First-principles data

Calculations on trigonal MgCu3O4 [P3m1] with PET-OMat-S (machine-learned potential) yield a C44 of 20.84 GPa. With GFN1-xTB (tight binding), we obtain for Ga5P4Sb [I-4] a C44 of 44.96 GPa, a Poisson's ratio (Voigt–Reuss–Hill average) of 0.277, an empirical-model Hv of 5.281 GPa, a v_L (polycrystal) of 5.203 km/s, a v_t (polycrystal) of 2.889 km/s and an elastic Debye temperature θ_D of 334.2 K. With PET-MAD-S 1.6 (machine-learned potential), we obtain for rhombohedral ZnSiN2 [R3m] a C44 of 81.85 GPa. With DFT (PBE), we obtain for rhombohedral ZnGeN2 [R3m] a C44 of 68.23 GPa. With DFT (PBEsol), we obtain for rhombohedral Ca2LaRuO6 [R-3] (remark: not the ground state) a C44 of 50.72 GPa, a maximum local spin moment of 1.504 μB, a Poisson's ratio (Voigt–Reuss–Hill average) of 0.308, a v_L (polycrystal) of 6.359 km/s, a v_t (polycrystal) of 3.350 km/s and an elastic Debye temperature θ_D of 464.9 K. Calculations on Y2MnCoPb2 [P-4m2] with MACE-MPA-0 (machine-learned potential) yield a C44 of 17.56 GPa. With PET-MAD-S 1.6 (machine-learned potential), we obtain for Zr2Nb3C2N3 [I4mm] a C44 of 101.7 GPa, a Poisson's ratio (Voigt–Reuss–Hill average) of 0.262, a v_L (polycrystal) of 7.415 km/s, a v_t (polycrystal) of 4.209 km/s and an elastic Debye temperature θ_D of 614.8 K. With DFT (PBE), we obtain for NaCl-type ScSb a C44 of 22.79 GPa, a Poisson's ratio (Voigt–Reuss–Hill average) of 0.276, a v_L (polycrystal) of 4.561 km/s, a v_t (polycrystal) of 2.539 km/s and an elastic Debye temperature θ_D of 285.9 K. Calculations on tetragonal CSi9 [I-4m2] with GFN1-xTB (tight binding) yield a C44 of 64.57 GPa. Calculations on trigonal Tl4HfSnF12 [P-3m1] with MACE-MPA-0 (machine-learned potential) yield a C44 of 9.78 GPa, a Poisson's ratio (Voigt–Reuss–Hill average) of 0.326, a v_L (polycrystal) of 2.351 km/s, a v_t (polycrystal) of 1.194 km/s and an elastic Debye temperature θ_D of 150.6 K. With PET-MAD-S 1.6 (machine-learned potential), we obtain for rhombohedral SnSi6Ge7 [R3m] a C44 of 37.88 GPa, a Poisson's ratio (Voigt–Reuss–Hill average) of 0.257, an empirical-model Hv of 6.422 GPa, a v_L (polycrystal) of 5.554 km/s, a v_t (polycrystal) of 3.175 km/s and an elastic Debye temperature θ_D of 372.8 K. Calculations on LiVSe2 [R-3m] with PET-OMat-S (machine-learned potential) yield a C44 of 28.71 GPa, a Poisson's ratio (Voigt–Reuss–Hill average) of 0.348, a v_L (polycrystal) of 3.862 km/s, a v_t (polycrystal) of 1.867 km/s and an elastic Debye temperature θ_D of 235.6 K. With SevenNet-l3i5 (machine-learned potential), we obtain for rhombohedral HfTi2Cr2N5 [R3m] a C44 of 30.45 GPa. With DFT (PBEsol), we obtain for tetragonal ScYN2 [P4/mmm] a C44 of 141.6 GPa. Calculations on hexagonal In2CuSn3 [P6_3/mmc] with MACE-MPA-0 (machine-learned potential) yield a C44 of 13.82 GPa, a Poisson's ratio (Voigt–Reuss–Hill average) of 0.381, a v_L (polycrystal) of 2.898 km/s, a v_t (polycrystal) of 1.270 km/s and an elastic Debye temperature θ_D of 143.6 K. With DFT (PBEsol), we obtain for trigonal Ga5AlAs5Sb [P3m1] (remark: doubtful) a C44 of 30.41 GPa, a Poisson's ratio (Voigt–Reuss–Hill average) of 0.311, an empirical-model Hv of 4.249 GPa, a v_L (polycrystal) of 4.489 km/s, a v_t (polycrystal) of 2.349 km/s and an elastic Debye temperature θ_D of 272.5 K. With r2SCAN meta-GGA, we obtain for cubic Pt [Fm-3m] a C44 of 63.62 GPa, a Poisson's ratio (Voigt–Reuss–Hill average) of 0.405, a v_L (polycrystal) of 4.042 km/s, a v_t (polycrystal) of 1.616 km/s and an elastic Debye temperature θ_D of 219.6 K. Experimentally, it has a C44 of 76.5 GPa (single crystal, 300 K), a Poisson's ratio of 0.39 (fcc, 293 K), a longitudinal speed of sound of 3.96 km/s (298 K), a transverse speed of sound of 1730 m/s (293 K) and a Debye temperature of 225 K. With GFN1-xTB (tight binding), we obtain for trigonal ordered AlP0.25As0.75 [P3m1] a C44 of 24.07 GPa, a Poisson's ratio (Voigt–Reuss–Hill average) of 0.307, an empirical-model Hv of 4.542 GPa, a v_L (polycrystal) of 5.553 km/s, a v_t (polycrystal) of 2.930 km/s and an elastic Debye temperature θ_D of 350.5 K. Calculations on SiSn [P3m1] with DFT (PBEsol) yield a C44 of 28.88 GPa, a Poisson's ratio (Voigt–Reuss–Hill average) of 0.255, an empirical-model Hv of 5.427 GPa, a v_L (polycrystal) of 4.911 km/s, a v_t (polycrystal) of 2.816 km/s and an elastic Debye temperature θ_D of 310.9 K. Calculations on tetragonal PdNiZn2 [P4/mmm] with DFT (PBE) yield a C44 of 84.31 GPa. Calculations on trigonal ZrSiC2 [P3m1] with PET-MAD-S 1.6 (machine-learned potential) yield a C44 of 40.82 GPa, a Poisson's ratio (Voigt–Reuss–Hill average) of 0.307, a v_L (polycrystal) of 7.632 km/s, a v_t (polycrystal) of 4.031 km/s and an elastic Debye temperature θ_D of 565.0 K. With MACE-MPA-0 (machine-learned potential), we obtain for tetragonal Hf2SnSiO8 [I-4m2] a C44 of 28.40 GPa, a Poisson's ratio (Voigt–Reuss–Hill average) of 0.378, a v_L (polycrystal) of 6.142 km/s, a v_t (polycrystal) of 2.718 km/s and an elastic Debye temperature θ_D of 395.9 K. Calculations on rock salt LuS [Fm-3m] with PBE+D3(BJ) yield a C44 of 22.13 GPa, a Poisson's ratio (Voigt–Reuss–Hill average) of 0.307, a v_L (polycrystal) of 4.442 km/s, a v_t (polycrystal) of 2.345 km/s and an elastic Debye temperature θ_D of 294.5 K. With MACE-MPA-0 (machine-learned potential), we obtain for CuAu-type In0.5Ga0.5As a C44 of 36.40 GPa, a Poisson's ratio (Voigt–Reuss–Hill average) of 0.307, an empirical-model Hv of 3.714 GPa, a v_L (polycrystal) of 4.131 km/s, a v_t (polycrystal) of 2.179 km/s and an elastic Debye temperature θ_D of 242.4 K. With PET-OMAD-S (machine-learned potential), we obtain for trigonal WAlN2 [P3m1] a C44 of 73.92 GPa, a Poisson's ratio (Voigt–Reuss–Hill average) of 0.335, a v_L (polycrystal) of 6.470 km/s, a v_t (polycrystal) of 3.223 km/s and an elastic Debye temperature θ_D of 483.8 K. With DFT (PBEsol), we obtain for L12 NbZn3 a C44 of 101.8 GPa, a Poisson's ratio (Voigt–Reuss–Hill average) of 0.256, a v_L (polycrystal) of 5.508 km/s, a v_t (polycrystal) of 3.156 km/s and an elastic Debye temperature θ_D of 427.6 K. Calculations on rhombohedral GaAlAsSb [R3m] with PET-OMat-S (machine-learned potential) yield a C44 of 28.01 GPa, a Poisson's ratio (Voigt–Reuss–Hill average) of 0.253, an empirical-model Hv of 4.904 GPa, a v_L (polycrystal) of 4.641 km/s, a v_t (polycrystal) of 2.668 km/s and an elastic Debye temperature θ_D of 295.2 K. With SevenNet-0 (machine-learned potential), we obtain for trigonal NaAlTe2 [P3m1] a C44 of 2.07 GPa, a Poisson's ratio (Voigt–Reuss–Hill average) of 0.386, a v_L (polycrystal) of 2.574 km/s, a v_t (polycrystal) of 1.111 km/s and an elastic Debye temperature θ_D of 113.7 K. With PET-OMAD-S (machine-learned potential), we obtain for CaAl2Si2-type BaCd2As2 [P-3m1] a C44 of 23.51 GPa, a Poisson's ratio (Voigt–Reuss–Hill average) of 0.266, a v_L (polycrystal) of 3.585 km/s, a v_t (polycrystal) of 2.023 km/s and an elastic Debye temperature θ_D of 223.9 K. Calculations on cubic MgTlH3 [Pm-3m] with DFT (PBE) yield a C44 of 35.72 GPa. Calculations on In2AlSb3 [P3m1] with DFT (PBE) (remark: doubtful) yield a C44 of 18.92 GPa, a Poisson's ratio (Voigt–Reuss–Hill average) of 0.304, an empirical-model Hv of 2.743 GPa, a v_L (polycrystal) of 3.587 km/s, a v_t (polycrystal) of 1.903 km/s and an elastic Debye temperature θ_D of 194.8 K. With MACE-MPA-0+D3(BJ) (machine-learned potential), we obtain for rhombohedral Zn2HfSnO6 [R3] a C44 of 76.09 GPa, a Poisson's ratio (Voigt–Reuss–Hill average) of 0.271, a v_L (polycrystal) of 5.784 km/s, a v_t (polycrystal) of 3.241 km/s and an elastic Debye temperature θ_D of 473.9 K.